{"formula": "NiLa2N3", "sg": "Immm", "xc": "r²SCAN", "mean atomic volume [Å3/atom]": 14.7}
{"formula": "C3H14FGe2InN2O7", "sg": "P-1", "xc": "r2SCAN+rVV10", "mean atomic volume [Å3/atom]": 9.2, "measured": "volume = 9.74 Å³/atom (293 K, diffraction)"}
{"formula": "Mn3B7O13I", "sg": "F-43c", "xc": "r2SCAN+U", "mean atomic volume [Å3/atom]": 9.7, "measured": "Mn3B7O13I (Pca21): volume = 9.79 Å³/atom (diffraction)"}
{"formula": "La2S3O12", "sg": "C2/c", "xc": "r²SCAN", "mean atomic volume [Å3/atom]": 14.8}
{"formula": "PuNaKBr6", "sg": "P-31c", "xc": "r2SCAN+U", "mean atomic volume [Å3/atom]": 37.1}
{"formula": "C14H8Cl2", "sg": "P-1", "xc": "r2SCAN+rVV10", "mean atomic volume [Å3/atom]": 10.4, "measured": "volume = 11.11 Å³/atom (293 K, diffraction)"}
{"formula": "Ru5V4Ta", "sg": "P4/mmm", "xc": "r²SCAN", "mean atomic volume [Å3/atom]": 13.9}
{"formula": "Pt9Mg2Ge", "sg": "P4/mmm", "xc": "r²SCAN", "mean atomic volume [Å3/atom]": 15.2}
{"formula": "AgLaAs2", "sg": "Fmm2", "xc": "r²SCAN", "mean atomic volume [Å3/atom]": 22.8}
{"formula": "C14H14O2S2", "sg": "P-1", "xc": "r2SCAN+rVV10", "mean atomic volume [Å3/atom]": 9.7, "measured": "volume = 10.43 Å³/atom (298 K, diffraction)"}
{"formula": "AgMoTeO6", "sg": "P-31c", "xc": "r²SCAN", "mean atomic volume [Å3/atom]": 13.4}
{"formula": "ScSr3Sb3", "sg": "P21/c", "xc": "r2SCAN+rVV10", "mean atomic volume [Å3/atom]": 35.9}
{"formula": "Rb2H2P2O6·2H2O", "sg": "P21/c", "xc": "r²SCAN", "mean atomic volume [Å3/atom]": 12.6}
{"formula": "Zr2KTe4", "sg": "C2/m", "xc": "r2SCAN+rVV10", "mean atomic volume [Å3/atom]": 34.7}
{"formula": "CoY2Si3", "sg": "P6/mmm", "xc": "r²SCAN", "mean atomic volume [Å3/atom]": 18.4}
{"formula": "C22H28Br2N4O2PtS2", "sg": "P-1", "xc": "r2SCAN+rVV10", "mean atomic volume [Å3/atom]": 10.2}
{"formula": "C12H14Cl2N2Pd", "sg": "P-1", "xc": "r2SCAN+rVV10", "mean atomic volume [Å3/atom]": 10.1, "measured": "volume = 10.49 Å³/atom (100 K, diffraction)"}
{"formula": "K2SmPuTe4", "sg": "P2/m", "xc": "r2SCAN+rVV10", "mean atomic volume [Å3/atom]": 36.3}
{"formula": "Hf6MoFe5", "sg": "Cmmm", "xc": "r²SCAN", "mean atomic volume [Å3/atom]": 16.0}
{"formula": "AuSbSe", "sg": "C2/c", "xc": "r2SCAN+rVV10", "mean atomic volume [Å3/atom]": 24.5}
{"formula": "BiIn5Mg2", "sg": "Pbam", "xc": "r²SCAN", "mean atomic volume [Å3/atom]": 25.4}
{"formula": "Ba5Sr2Mg", "sg": "Pmc21", "xc": "r²SCAN", "mean atomic volume [Å3/atom]": 58.3}
{"formula": "Rh9Cr2W", "sg": "R3m", "xc": "r²SCAN", "mean atomic volume [Å3/atom]": 13.8}
{"formula": "Ir5RuZr6", "sg": "P2/m", "xc": "r²SCAN", "mean atomic volume [Å3/atom]": 17.7}